DFT results

We ran HSE06 on orthorhombic perovskite lanthanum scandium oxide and found that its calculated band gap is 5.85 eV. Measurements on LaScO3 (Pnma) find a band gap of 6.0 eV (onset of optical conductivity).
When the (011) surface of Ca2NiTeO6 in P21/c (another cut) is calculated with r²SCAN+U (remark: may be polar), the surface energy is 1.90 J/m2.
When Gd2O2Se in P-3m1 is calculated with HSE06, the calculated least direct gap is 3.36 eV. Measurements on it find a band gap of 3.6 eV (powder).
We ran r²SCAN on KPrTe2 in #166 and found that its bulk modulus is 28 GPa.
We ran DD-RSH-CAM with spin-orbit coupling on 4H-zinc(II) sulfide and found that its calculated excess of the least direct gap over the band gap by DD-RSH-CAM is 0.00 eV.
When LiTi3O6 in Cm is calculated with r²SCAN, harmonic, the highest phonon at Γ without the LO shift by r2SCAN is 667 cm⁻¹, the most imaginary phonon (negative, or 0 if there is none) by r2SCAN is -202 cm⁻¹, the lowest optical phonon at Γ (negative if imaginary) by r2SCAN is 104 cm⁻¹, the top of the phonon spectrum by r2SCAN is 677 cm⁻¹ and the lowest phonon among the waves that double the cell (negative if imaginary) by r2SCAN is 68 cm⁻¹.
We ran HSE06 on CuCrTeO6 in P42nm and found that its free path beyond which half of the heat is carried at 300 K by the Boltzmann equation in HSE06 is 88.5 nm and its share of the heat-carrying phonons' scattering that is by four-phonon collisions at 300 K by the Boltzmann equation in HSE06 is 4.9 %.
When LaPN2 in #15 is calculated with derived from AMSET without the carriers' screening of phonons (r²SCAN's bands fitted to HSE06's, with spin-orbit coupling), and from the phonons' Boltzmann equation (r²SCAN), the peak figure of merit with holes at 600 K for the lattice scaled from 300 K is 0.165.
When BaMo3O10 in P21/c is calculated with r²SCAN+U, the electronic permittivity is 4.35, the lowest optical vibration is 40 cm⁻¹, the highest vibration at Γ, with the longitudinal shift is 1004 cm⁻¹ and the width of negative permittivity between 770 and 1250 cm⁻¹ is 0 cm⁻¹.
We ran Boltzmann equation in r²SCAN on Cd3BeTe4 in #121 (temperature: 300) and found that its mean lattice thermal conductivity in r2SCAN at 300 K is 4.3 W/(m K), its lattice thermal conductivity in its worst direction at 300 K by the Boltzmann equation in r2SCAN is 3.81 W/(m K), its ratio of the best direction's lattice thermal conductivity to the worst's at 300 K by the Boltzmann equation in r2SCAN is 1.20, its mean width of the phonons, as a share of their frequency, at 300 K by the Boltzmann equation in r2SCAN is 1.10 % and its share of the lattice thermal conductivity that is tunnelling between modes at 300 K by the Boltzmann equation in r2SCAN is 1.90 %.
We ran HSE06 on AgMg2InTe4 in #121 and found that its volume is 34.0 Å³/atom.
We ran r²SCAN on Ag6ScF12 in R-3 (remark: the magnetic order is undecided) and found that its net moment is 0.16 μB/atom.
When Lu6MoSb2 in #189 is calculated with r²SCAN, the volume is 25.9 Å³/atom. In the lab, it shows a volume of 25.83 Å³/atom (diffraction).
When MgTeO4 in #13 is calculated with r²SCAN, the bulk modulus is 141 GPa.
When zircon-type yttrium chromate(V) is calculated with r²SCAN+U, the net moment is 0.17 μB/atom.
We ran HSE06 on silver bismuth tungstate (AgBiW2O8) in #12 and found that its volume is 13.7 Å³/atom.